Simulation summary

r2SCAN+rVV10 gives the Mg3Ni2Al9(100) surface in Immm (no spin) a workfunction of 4.24 eV.
G₀W₀@r2SCAN gives LaZrTa3O11 in P6_322 a calculated G₀W₀ gap of 5.70 eV.
r2SCAN+rVV10 gives KLiTe2 in C2 a net magnetization of 0.00 μ_B/atom.
DFT-r2SCAN gives Li2Ga2GeS6 in Fdd2 an ε_elec from r2SCAN of 4.65.
DFT-PBEsol gives the NbP(102) surface in I4_1md a surface energy of 2.65 J m-2.
r2SCAN+rVV10 gives the point defect Vac(B)× in Sb(BF4)F4 in P2_1/c a vacancy-induced Δμ_tot of 1 μ_B.
DFT-r2SCAN predicts that the FeNi3Be2(103) surface in P4/mmm has a non-dissociative H2O adsorption energy with the r2SCAN functional of -0.55 eV.
DFT-r2SCAN gives the BaTa2O6(001) surface in Pmc2_1 a surface energy of 1.03 J m-2.
RPBE predicts that the ZrCuZn5(011) surface in Pnma has an O adsorption energy (RPBE) of -1.41 eV, a RPBE E_ad(CO) of -1.11 eV and a DFT-RPBE adsorption energy of atomic oxygen minus that of CO of -0.30 eV.
DFT-r2SCAN predicts that Dy13Tl2 in C2/m (remark: 4f moments left out; the magnetic order is undecided) has a maximum on-site magnetic moment of 0.12 μ_B, a saturation magnetic polarisation J_s of 0.00 T, an absolute spin polarisation at the Fermi level of 11 % and a magnetic energy difference ΔE = E_other − E_FM (lowest-energy other order) of 1 meV per magnetic atom.
r2SCAN+rVV10 gives LuAgS2 in I4_1/amd a net magnetization of 0.00 μ_B/atom.
r2SCAN+rVV10 predicts that the (010) surface of TlCuZrS3 in Cmcm has an ionisation energy of 4.06 eV.
PBE0 predicts that Ca2Ga2O2Se3 in P-3m1 has a calculated electronic band gap of 1.42 eV.
DFT-r2SCAN gives interstitial P in Zr4SiC3 in P63/mmc (remark: with one Si atom pushed out of its site, with the framework broken) a binding energy (BE) of one additional P atom of 1.36 eV.
DFT-HSE06 predicts that ZnInGaO4 in Imma has a calculated electronic band gap of 3.38 eV. When ZnInGaO4 (R-3m) is measured, the band gap is 3.27 eV (powder, optical gap).
r2SCAN+rVV10 predicts that CsAlO2 in Fd-3m has a theoretical density of 4.80 g cm⁻³, an E_compound − E_competing phases of -167 meV per atom and a cohesive energy (E_coh) of 5.39 eV atom⁻¹.